| Crystal | Symmetry | System | expt. | Method | Result |
|---|---|---|---|---|---|
| neltnerite (CaMn6SiO12) | - | - | - | r2SCAN+U | largest site-resolved magnetic moment 3.43 μ_B; saturation magnetisation μ_0M_s 1.31 T; ferromagnetic stabilization energy relative to the lowest competing magnetic order 19 meV per magnetic atom |
| (102)-oriented MgGeP2 surface | No. 122 | - | - | r2SCAN+rVV10 | surface energy per unit area 0.95 J m⁻² |
| HfAs2 | Pnma | - | - | DFT-r2SCAN | principal component of the electric field gradient at the arsenic nucleus -23.01 10²¹ V/m²; field-gradient asymmetry (Vxx − Vyy)/Vzz at the As nucleus 0.02; ⁷⁵As nuclear quadrupole resonance (NQR) frequency 86.5 MHz; ⁷⁵As quadrupolar coupling constant CQ 173.0 MHz |
| Ho3Sc2S7 | No. 8 | - | - | DFT-PBEsol | incompressibility 90 GPa |
| Bi4As3Se | Pm | - | - | DFT-PBEsol | ρ 8.77 g/cc; energy relative to competing phases 35 meV/atom; Fermi-level density of states 0.39 per eV per atom |
| P4O6 | No. 11 | - | volume 16.60 Å³/atom (diffraction) | r2SCAN+rVV10 | average volume per atom 14.8 Å³ per atom |
| BiSb3Te6 | Pm | temperature: 300, bands: hse06, doping: 19 | - | Boltzmann transport in two models of scattering (r2SCAN's bands fitted to HSE06's, with spin-orbit coupling) | two-signed thermoelectric power at T = 300 K 0.0 μV/K |
| Chevrel phase LiMo6Se8 | R-3 | - | - | DFT-r2SCAN | ρ 6.43 g/cc; energy relative to competing phases 25 meV/atom; cohesive energy per atom 4.40 eV/atom; Fermi-level density of states 0.59 per eV per atom |
| HgSO4 | No. 31 | - | band gap 4.13 eV (298 K, UV-Vis-NIR transmittance), density 6.47 g/cm³ | r2SCANh | calculated smallest direct band-gap energy Eg,dir 3.45 eV; calculated SOC-corrected band gap 2.88 eV; ρ 6.44 g/cc; energy relative to competing phases -68 meV/atom |
| GeS2 | No. 137 | - | - | r2SCAN+rVV10 | phonon thermal conductivity κph in the direction where it is highest, from the Boltzmann equation with r2SCAN at 300 K 37.86 W m⁻¹ K⁻¹ |
| pyroxene-type BiGaO3 | - | - | - | HSE06 with spin-orbit coupling where it matters, over all directions | me* 0.39 m0 |
| K2PdO2 | Immm | - | density 4.44 g/cm³ (X-ray density, X-ray diffraction) | DFT-r2SCAN | ρ 4.48 g/cc; energy relative to competing phases -75 meV/atom; cohesive energy per atom 3.48 eV/atom |